Computed values

- hafnium tungsten oxide (HfWO4) in P2_1/c, no. 14, +0.5% axial strain in the [010] direction: DFT (LDA) lattice parameter a 5.645 angstrom, b 4.830 angstrom, unit-cell parameter c 5.682 angstrom, crystal density 10.19 g/cc, mean NN distance 1.997 angstrom, shortest Hf nearest-neighbour distance 2.035 angstrom
- Li2SrTa2O7 in I4/mmm: DFT-PBEsol lattice parameter a 3.947 angstrom, unit-cell parameter c 18.17 angstrom, crystal density 6.750 g/cc, mean NN distance 2.033 angstrom; vs experiment: a = 3.95, c = 18.2 Å (diffraction)
- ordered In0.5Ga0.5N in P3m1, no. 156: DFT-PBEsol lattice parameter a 3.353 angstrom, unit-cell parameter c 22.02 angstrom, crystal density 6.585 g/cc, mean NN distance 2.018 angstrom
- barium manganese rhenium antimonide (Ba2MnReSb4) in I-4m2, no. 119: DFT-PBE lattice parameter a 4.338 angstrom, unit-cell parameter c 24.99 angstrom, crystal density 7.083 g/cc, mean NN distance 3.002 angstrom, shortest Re nearest-neighbour distance 2.691 angstrom, largest Re–ligand distance in the first coordination shell 2.691 angstrom
- Sc3AlN4 in Pm, +1% uniaxial strain along [100]: DFT-PBE lattice parameter a 4.569 angstrom, b 3.569 angstrom, unit-cell parameter c 6.305 angstrom, crystal density 3.519 g/cc, mean NN distance 2.037 angstrom, shortest Sc nearest-neighbour distance 2.055 angstrom
- Au3NbSe3S in R3m, no. 160: DFT-PBE lattice parameter a 8.514 angstrom, unit-cell parameter c 10.75 angstrom, crystal density 7.033 g/cc, mean NN distance 2.475 angstrom
- Dy-Ho-Fe-Sn compound DyHoFeSn2 in C2/m, no. 12: DFT-PBE lattice parameter a 11.00 angstrom, b 4.479 angstrom, unit-cell parameter c 10.86 angstrom, lattice parameter β (conventional cell) 117.2 degrees
- lanthanum scandium aluminum oxide (La2ScAlO6) in P4/mmm, no. 123, 2.5 GPa: DFT-PBEsol lattice parameter a 5.459 angstrom, unit-cell parameter c 3.925 angstrom, crystal density 6.329 g/cc, mean NN distance 2.056 angstrom, shortest Al nearest-neighbour distance 1.843 angstrom, largest Al–ligand distance in the first coordination shell 1.962 angstrom
- molybdenum rhenium sulfide (MoReS4), freestanding sheet: DFT-PBEsol lattice parameter a 3.084 angstrom, b 5.459 angstrom, mean NN distance 2.377 angstrom, vertical distance between the top and bottom atoms 3.293 angstrom
- rhenium molybdenum oxide (ReMoO6) in P4/mmm, no. 123, (001) plane strained biaxially by +2.4%: DFT-PBEsol lattice parameter a 3.866 angstrom, unit-cell parameter c 7.534 angstrom, crystal density 5.575 g/cc, mean NN distance 1.902 angstrom, shortest Mo nearest-neighbour distance 1.909 angstrom, largest Mo–ligand distance in the first coordination shell 1.933 angstrom
- TiSn3S4Se4 in Cm, no. 8, +3% axial strain in the [100] direction: DFT-r2SCAN lattice parameter a 13.02 angstrom, b 7.498 angstrom, unit-cell parameter c 7.397 angstrom, crystal density 4.673 g/cc, mean NN distance 2.552 angstrom, shortest Ti nearest-neighbour distance 2.405 angstrom
- ordered Ge0.5Si0.5O2 in I4_1md, no. 109, +0.5% axial strain in the [110] direction: DFT-PBEsol lattice parameter a 6.104 angstrom, unit-cell parameter c 5.572 angstrom, crystal density 5.270 g/cc, mean NN distance 1.790 angstrom, shortest Si nearest-neighbour distance 1.767 angstrom, largest Si–ligand distance in the first coordination shell 1.864 angstrom
- WTiSe3Te, freestanding sheet: DFT-PBE lattice parameter a 3.441 angstrom, b 6.044 angstrom, mean NN distance 2.588 angstrom, vertical distance between the top and bottom atoms 3.529 angstrom, shortest W nearest-neighbour distance 2.555 angstrom, largest W–ligand distance in the first coordination shell 2.742 angstrom
- silver copper tantalum oxide (AgCuTa2O6) in R32, no. 155, -0.5% axial strain in the [0001] direction: DFT-PBEsol lattice parameter a 5.324 angstrom, unit-cell parameter c 13.99 angstrom, crystal density 9.131 g/cc, mean NN distance 2.025 angstrom, shortest Ag nearest-neighbour distance 2.260 angstrom, largest Ag–ligand distance in the first coordination shell 2.260 angstrom
- lutetium manganese gallium silicide (Lu3Mn3Ga2Si) in P-6, no. 174, ferromagnetic configuration: DFT-PBEsol lattice parameter a 6.672 angstrom, unit-cell parameter c 4.019 angstrom, crystal density 9.188 g/cc, mean NN distance 2.647 angstrom
- W3VS7Se in P3m1: PBE+D3(BJ) lattice parameter a 3.167 angstrom, unit-cell parameter c 24.07 angstrom, crystal density 7.194 g/cc, mean NN distance 2.402 angstrom, shortest Se nearest-neighbour distance 2.526 angstrom, largest Se–ligand distance in the first coordination shell 2.526 angstrom